Computed values

When CaCl2-type CaBr2 (space group Pnnm) is calculated with r2SCAN-L, the lattice parameter a is 6.542 Å, the cell length b is 6.914 Å and the lattice constant c is 4.311 Å. In experiments on CaBr2 (Pnnm), a = 6.584, b = 6.871, c = 4.342 Å (diffraction, on the paper's own axes).

We ran RPBE on Re2P (space group Pnma) and found that its lattice parameter a is 5.583 Å, its cell length b is 2.968 Å and its lattice constant c is 10.148 Å. As measured, it has a = 5.54, b = 2.939, c = 10.04 Å (diffraction, on the paper's own axes).

When α-Ti is calculated with B3LYP, the lattice parameter a is 2.939 Å and the lattice constant c is 4.656 Å. As measured, it has a = 2.951, c = 4.683 Å (polycrystal, X-ray diffraction).

We ran PBE0 on η-TiNi3 (space group P6_3/mmc) and found that its lattice parameter a is 5.035 Å and its lattice constant c is 8.241 Å. As measured, it has a = 5.093, c = 8.32 Å (DO24).

When cubic perovskite TlMnCl3 (space group Pm-3m) is calculated with PBE0, the lattice parameter a is 5.048 Å. As measured, TlMnCl3 (Pm-3m) has a = 5.025 Å (X-ray powder photographs).

We ran revPBE on β-brass (CuZn) (space group Pm-3m) and found that its lattice parameter a is 2.991 Å. Experimentally, it has a = 2.951 Å (CsCl type (B2)).

When orthorhombic Al2W3O12 is calculated with AM05, the lattice parameter a is 12.762 Å, the cell length b is 9.121 Å and the lattice constant c is 9.215 Å.

We ran hybrid DFT (HSE06) on RbSn2Br5 (space group I4/mcm) and found that its lattice parameter a is 8.528 Å and its lattice constant c is 15.357 Å. In the lab, it shows a = 8.433, c = 14.735 Å (tetragonal, (NH4)Pb2Br5 type, 295 K, neutron powder diffraction).

We ran r2SCAN+D4 on Na2SrGeS4 (space group R3c) and found that its lattice parameter a is 23.540 Å and its lattice constant c is 6.921 Å. As measured, it has a = 23.543, c = 6.946 Å (296 K, diffraction).

When Mn5Si3-type Y5Si3 is calculated with SCAN, the lattice parameter a is 8.446 Å and the lattice constant c is 6.385 Å. Experiment gives it a = 8.429, c = 6.352 Å (Mn5Si3 type).

When Ba4Ag3Ge20 (space group Pm-3n) is calculated with r2SCAN+rVV10, the lattice parameter a is 10.826 Å. When it is measured, a = 10.847 Å (clathrate type I, 298 K).

We ran rVV10 on perovskite KZnF3 (space group Pm-3m) and found that its lattice parameter a is 4.099 Å. Experiment gives it a = 4.056 Å.

When CeSi (space group Pnma) is calculated with r2SCAN+D4, the lattice parameter a is 8.283 Å, the cell length b is 3.934 Å and the lattice constant c is 5.936 Å. Measurements on it find a = 8.3, b = 3.955, c = 5.952 Å (diffraction, on the paper's own axes).

We ran r2SCAN+D3 on NaYbS2 (space group R-3m) and found that its lattice parameter a is 3.926 Å and its lattice constant c is 19.299 Å. When it is measured, a = 3.904 Å (tabulated as the in-plane octahedron edge).

When CuAl2O4 spinel is calculated with DFT (PBE), the lattice parameter a is 8.164 Å. As measured, it has a = 8.079 Å (X-ray diffraction).

We ran revPBE on La2MgTiO6 (space group P2_1/c) and found that its lattice parameter a is 5.613 Å, its cell length b is 5.704 Å, its lattice constant c is 9.747 Å and its unit-cell angle β is 125.06 deg. Experimentally, it has a = 5.564 Å (powder XRD, on the paper's own axes).